Computed values

r2SCAN gives Sc5Co4Ru (P4/mmm) a bare plasma frequency ωpl of 2.90 eV, a √⟨v_F²⟩ of 4.12 ×10⁵ m/s, a figure of merit ρ0λ of 26.3 ×10⁻¹⁶ Ω m², a minimum plasma frequency of 2.23 eV, a highest plasma frequency ωp in any direction of 3.19 eV and a ρλ product along the best axis of 22.6 ×10⁻¹⁶ Ω m².
r2SCAN predicts that tetragonal Cu₂AgSbS₄ (I4̄2m) has an average Bader volume of Ag of 21.3 Å³, an average Bader volume of Cu of 13.9 Å³, an average Bader volume of Sb of 20.2 Å³ and an average Bader volume of S of 24.3 Å³.
r2SCAN gives orthorhombic Tl₃PdRh₂Y₂Gd (Amm2) a saturation magnetization of 0.43 T and a spin polarization of the density of states at the Fermi level of 6 %.
r2SCAN gives BaSr2Al (P4/mmm) a magnitude of the Al quadrupole coupling constant of 3.89 MHz and a highest nuclear quadrupole resonance frequency of aluminum of 1.17 MHz.
r2SCAN+rVV10 gives monoclinic guanidinium hexafluorosilicate (C2/m) a volume of 8.9 Å³ per atom. Measurements on it find a volume of 9.50 Å³/atom (293 K, diffraction).
HSE06 gives triclinic C₅H₆ClNO₅ (P1̄) a calculated bandgap of 4.01 eV.
r2SCAN gives orthorhombic Sn₃In₃La₂ (Pmmm) a bulk resistivity times mean free path along the axis where the product is largest of 13.7 ×10⁻¹⁶ Ω m².
r2SCAN+rVV10 predicts that Cs2PaPuS4 (P2/m) has a DOS at EF of 0.51 per eV per atom.
r2SCAN+U gives double perovskite RuCoY₂O₆ a dNN(Ru–O) of 1.95 Å, a dNN(Co–O) of 2.07 Å and a dNN(Y–O) of 2.25 Å.
r2SCAN+U predicts that monoclinic Cu₄OF₅ (P2/c) has an average Bader volume of Cu of 10.5 Å³, an average Bader volume of O of 11.4 Å³ and an average Bader volume of F of 12.4 Å³.
r2SCAN predicts that orthorhombic Cu₄Pd₄La₃ (Immm) has an average Bader volume of La of 21.5 Å³, an average Bader volume of Pd of 21.1 Å³ and an average Bader volume of Cu of 16.7 Å³.
r2SCAN shifted to the HSE06 gap predicts that hexagonal AlCdLa₃S₇ (P6₃) has a RI at 589 nm (polarization ⊥ c) of 2.62 and a c-axis refractive index at 589 nm of 2.61.
r2SCAN predicts that tetragonal Co₉FeTa₂ (P4/mmm) has a reflectance at a wavelength of 450 nm of 61 %, a reflectance at a wavelength of 550 nm of 61 %, a reflectance at a wavelength of 633 nm of 63 % and a reflectance at a wavelength of 650 nm of 62 %.
r2SCAN gives Ac4Mg3Cd (P4/mmm) a hyperbolic bandwidth of 0.00 eV and an average interband dielectric loss factor ε″ over the 800–2500 nm band of 34.
r2SCAN predicts that monoclinic AuRhCa₄ (C2/c) has a colour parameter L* of 80, a color coordinate a* of 0.00, a b* of 7 and a CIELAB chroma of 7.
r2SCAN+rVV10 shifted to the HSE06 gap gives rhombohedral PbMgAcI (R3̄m) a RI at 589 nm (polarization ⊥ c) of 4.54 and a c-axis refractive index at 589 nm of 3.89.